Q: What does DFT (PBEsol) give for Cd3ZnSeTe3 in P3m1?
A: The mean atomic volume is 31.2 A^3/atom.

Q: What does r2SCAN+D3(BJ) give for Hf2Sn3S10 in P-3m1?
A: The electron effective mass is 0.54 m_e.

Task: estimate the DFT (PBEsol) result for tetragonal SrMgLiSi2 in P4_2/mmc.
Answer: bulk modulus K 50 GPa

Q: What does DFT (PBEsol) give for orthorhombic Ru2Sn3Pb in Fmm2?
A: The heat of formation is -0.07 eV per atom.

Task: estimate the DFT (PBEsol) result for orthorhombic Mn5Pt in Cmmm (+1.12% shear deformation between [001] and [100]).
Answer: mean NN distance 2.482 Å, shortest Pt–X distance (X in the first shell) 2.538 Å and longest center-to-vertex distance in the Pt coordination polyhedron 2.591 Å

Q: What does PET-MAD-S 1.6 (machine-learned potential) give for orthorhombic Sc3SbIn2F14 in Imm2?
A: The lowest optical-branch frequency at the BZ center (negative for an imaginary mode) is -87.37 cm-1.

Q: What does DFT (PBEsol) give for trigonal Ga2Al4As3N3 in P3m1?
A: The density of states N(E) averaged over approximately E_F ± 0.4 eV is 0.132 states/eV per atom.

Q: What does rMS-RPBEl give for Ca2CdAuZn4 in Pm (remark: doubtful: it includes the strain energy of another functional's geometry)?
A: The heat of formation is -0.32 eV per atom.

Task: estimate the PET-OMat-S (machine-learned potential) result for cubic HfNbF6 in Fm-3m.
Answer: mean atomic volume 19.1 A^3/atom

Q: What does DFT (LDA) give for triclinic CH7In3O in P-1?
A: The electron effective mass is 0.70 m_e.

Q: What does DFT (LDA) give for rhombohedral RuCo3GeSi3 in R3 (-2% (0001) biaxial strain)?
A: The magnetic moment per atom is 0.06 μ_B/atom.

Q: What does DFT (r2SCAN) give for rhombohedral Ge3Si3N8 in R3 (same cell size and shape as Zr3Si3N8)?
A: The mean NN distance is 1.796 Å and the mean Ge-site bond distance (CN = 4) is 1.938 Å.

Q: What does TPSS give for hexagonal MoP in P6_3/mmc?
A: The theoretical E_gap is 0.00 eV.
Experiment gives MoP (P-6m2) a band gap of 0 eV (a metal, no gap).

Q: What does DFT (r2SCAN) give for tetragonal Pb3Hf2S7 in I4/mmm?
A: The directionally averaged hole effective mass (harmonic mean) is 0.897 m_e.

Q: What does DFT (PBEsol) give for tetragonal InGa2AlAs4 in I-4?
A: The electron effective mass is 0.04 m_e.

Q: What does PET-OMat-S (machine-learned potential) give for Ga4AlN2P3 in R3m?
A: The mean atomic volume is 16.8 A^3/atom.

Task: estimate the optB88-vdW result for monoclinic PbGeBr4 in C2/m.
Answer: electron effective mass 0.38 m_e

Q: What does WC give for rhombohedral Ge2SiC in R3m?
A: The mean atomic volume is 16.4 A^3/atom.

Task: estimate the DFT (PBEsol) result for orthorhombic Sc2Cu2Al2InSn in Cmmm (remark: without LO-TO splitting).
Answer: highest-frequency Γ mode without LO–TO splitting 316 cm-1

Task: estimate the hybrid DFT (HSE06) result for monoclinic Bi2SbS2 in C2/m (+4.5% (001) biaxial strain, out-of-plane dimension fixed).
Answer: theoretical direct band gap 0.928 eV, elastic strain energy 17.48 meV per atom and mean in-plane stress σ_∥ (positive = tensile) 2.139 GPa

Q: What does DFT (PBEsol) give for rhombohedral KBe2BO3F2 in R-3c (+6.75% shear deformation between [11-20] and [0001])?
A: The theoretical E_gap is 6.12 eV.
In the lab, unstrained KBe2BO3F2 (R32) shows an optical gap of 8.43 eV (UV absorption edge).

Q: What does DFT (LDA) give for K4Cu2AsSb in Amm2 (-3% uniaxial strain along [100], other dimensions held)?
A: The electron effective mass is 0.26 m_e.

Task: estimate the DFT (r2SCAN) result for simple cubic Sb.
Answer: lattice parameter a 3.094 Å, density 6.827 g/cc and mean NN distance 3.094 Å
When Sb (Pm-3m) is measured, a = 3.16 Å (diffraction). When Sb (R-3m) is measured, the density is 6.62 g/cm³ (as-cast).

Q: What does DFT (r2SCAN) give for hexagonal Al in P6/mmm?
A: The density of states N(E) averaged over approximately E_F ± 0.2 eV is 0.384 states/eV per atom, the ⟨v_F⟩ is 15.00 10⁵ m/s, the elastic modulus C11 is 119.2 GPa, the elastic modulus C12 is 81.90 GPa, the elastic modulus C13 is 40.36 GPa and the elastic modulus C33 is 169.6 GPa.